First-principles data

formula, space group, case, functional, remark, result, lab value
Nb, -, (001) plane strained biaxially by +1.5%, MACE-MPA-0 (machine-learned potential), -, "energy relative to the unstrained cell 5.603 meV/atom; mean in-plane stress, positive in tension 3.166 GPa", -
NaZnAs, "P4/nmm, #129", (001) plane strained biaxially by -0.75%, GGA-PBEsol, -, strain normal to the (001) plane 0.474 %, -
rock-salt YSe, -, (001) plane strained biaxially by +2%, r²SCAN, -, volume 24.7 Å³ per atom, unstrained YSe (Fm-3m): volume 23.76 Å³/atom (diffraction)
Tl, "Im-3m, #229", -, LDA, -, bulk modulus 44 GPa, Tl (P63/mmc): bulk modulus 36.4 GPa (isothermal)
Si, -, under 6 GPa, GGA-PBEsol, without LO-TO splitting, top optical phonon 539 cm⁻¹, "Si (diamond cubic, Fd-3m) at ambient pressure: highest zone-centre phonon 520 cm⁻¹ (single crystal, micro-Raman)"
MgO, -, -1.6% [001] uniaxial strain, HSE06@PBE, -, computed smallest direct gap 6.583 eV, "unstrained MgO (rock-salt, Fm-3m): band gap 7.8 eV (approximate)"
Ti3NbCN3, P4mm, -, GGA-PBEsol, without LO-TO splitting, top optical phonon 674 cm⁻¹, -
fluorite-type LuH2, "Fm-3m, #225", -, revPBE, -, density of states within about 0.2 eV of the Fermi level 0.196 states/eV per atom; mean Fermi velocity 7.164 10⁵ m/s, -
TiWCo6, "P-6m2, #187", -, WC, -, density of states within about 0.2 eV of the Fermi level 0.913 states/eV per atom, -
KI, Fm-3m, -, GGA-PBEsol, -, bulk modulus 12 GPa, "bulk modulus 11.7 GPa (rocksalt, 293 K)"
2H-SiC, P63mc, -, GGA-PBEsol, -, density 3.221 g/cm³; mean distance to the nearest neighbour 1.883 Å; lattice constant a 3.075 Å; lattice constant c 5.047 Å; shortest distance from Si to another atom 1.883 Å, "density 3.2 g/cm³ (2H wurtzite, single crystal, X-ray density, X-ray diffraction), a = 3.076, c = 5.048 Å (wurtzite, 298 K)"
AlRhCu6, "P-6m2, #187", -, GGA-PBEsol, -, lowest optical phonon at the zone centre (negative if imaginary) 101.0 cm⁻¹; resistivity from phonons at 300 K (in the basal plane) 13.66 μΩ cm; resistivity from phonons at 300 K (along c) 4.830 μΩ cm; electron-phonon coupling constant λ 0.182; electrons' mean free path at 300 K 15.29 nm, -
ZrPtGe, F-43m, +2% biaxial strain in the (111) plane, PBE0@PBE, -, computed smallest direct gap 2.908 eV, -
K4H3I, "Pm-3m, #221", -, AM05, doubtful: the cell and its end members may not have kept one structure, energy of mixing from KI and KH in the Fm-3m structure 128.2 meV/atom, -
YTl, R-3m, -, GGA-PBEsol, -, bulk modulus 64 GPa, -
AlB2N3, I-4m2, +0.5% biaxial strain in the (100) plane, LDA, -, computed smallest direct gap 3.449 eV, -
InAlN2, "R3m, #160", (0001) plane strained biaxially by +1.6%, r²SCAN, -, volume 13.2 Å³ per atom, -
HfTaNb2C4, "I-4m2, #119", -, RPBE, doubtful: it includes the strain energy of another functional's geometry, energy of formation -0.72 eV per atom, -
TaNbAg2, "P4/mmm, #123", -, GGA-PBE, -, volume 17.7 Å³ per atom, -
face-centered cubic Ti, -, (111) plane strained biaxially by +0.8%, GFN1-xTB (tight binding), -, "energy relative to the unstrained cell 2.725 meV/atom; mean in-plane stress, positive in tension 1.962 GPa", -
Cs2PbCl6, Fm-3m, "+2.4% biaxial strain in the (001) plane, other dimensions held", HSE06, -, computed smallest direct gap 2.623 eV, -
PbNb2O6, P-31m, -, GGA-PBEsol, -, lowest optical phonon at the zone centre (negative if imaginary) -94.40 cm⁻¹; mean electronic relative permittivity 5.762; long-wavelength refractive index (mean over directions) 2.401; birefringence (extraordinary less ordinary index) -0.214, "PbNb2O6 (changbaiite, R3m): refractive index 2.485 (at 589 nm, in the basal plane)"
MgIn2GeN4, "I-4, #82", -, vdW-DF-cx, -, mean electron mass 0.10 electron masses, -
ScAlN2, "R-3m, #166", (0001) plane strained biaxially by -1.6%, LDA, -, computed smallest direct gap 2.427 eV, -